r²SCAN predicts that LiBaAs (P-6m2) (-2.4% biaxial strain in the (0001) plane) has a volume of 26.3 Å³/atom.

PBE gives simple cubic Ge a density of states within about 0.4 eV of the Fermi level of 0.463 states/eV per atom and a highest zone-centre vibration of the computed cell of 135.1 cm⁻¹.

vdW-DF-cx predicts that SnPbSSe (R3m, no. 160) has a volume of 26.2 Å³/atom.

PBE gives CuAu-ordered AlGaAs2 (P-4m2) (remark: without LO-TO splitting) a top optical phonon of 358 cm-1.

optB86b-vdW predicts that SnZnS2 (R3m) has a volume of 24.7 Å³/atom.

LDA predicts that ordered Sr0.5Ca0.5PbSe3 (I-42m, no. 121) (remark: doubtful: it includes the strain energy of another functional's geometry) has an energy of formation of -0.81 eV/atom.

PBEsol gives ordered Cd0.5Hg0.5S (P3m1, no. 156) (biaxial ε_∥ = +1.5%, (0001) plane) an energy relative to the unstrained cell of 3.128 meV/atom and a mean in-plane stress, positive in tension of 1.420 GPa.

optB86b-vdW predicts that δ-MgB2H8 has a hole mass (harmonic mean over directions) of 1.961 m_e.

PBE+D3(BJ) gives VSnS4 (P2/m, no. 10) (biaxial ε_∥ = +3%, (100) plane) a lattice constant a of 5.267 Å, a lattice constant b of 3.550 Å, a lattice constant c of 6.455 Å, a density of 4.099 g/cm³, a mean distance to the nearest neighbour of 2.430 Å and a shortest distance from V to its first shell of neighbours of 2.386 Å.

PBE predicts that YScTa2O8 (I-4, no. 82) has a volume of 11.9 Å³/atom.

PBE+U gives V4Ni2O9F3 (Amm2, no. 38) a volume of 10.9 Å³/atom.

r²SCAN gives zinc-blende NbN (F-43m, no. 216) a volume of 13.4 Å³/atom. Experimentally, NbN (Fm-3m) has a volume of 10.57 Å³/atom (diffraction).

WC predicts that K2PdC2 (P-3m1) (-0.75% biaxial strain in the (10-10) plane) has a calculated smallest direct gap of 1.305 eV. In the lab, unstrained K2PdC2 (P-3m1) shows a smallest direct gap of 2.55 eV (powder, diffuse reflectance).

PBEsol gives Ta2WZrSi4 (Pmm2, no. 25) a density of states within about 0.2 eV of the Fermi level of 0.418 states/eV per atom.

PET-OMAD-S (machine-learned potential) predicts that ZrTiVN (P-6m2, no. 187) (biaxial ε_∥ = -1%, (0001) plane) has an energy relative to the unstrained cell of 2.846 meV/atom and a mean in-plane stress, positive in tension of -3.287 GPa.

r²SCAN gives Sr3CaMn4O12 (C2) a largest spin moment on one atom of 2.880 μB.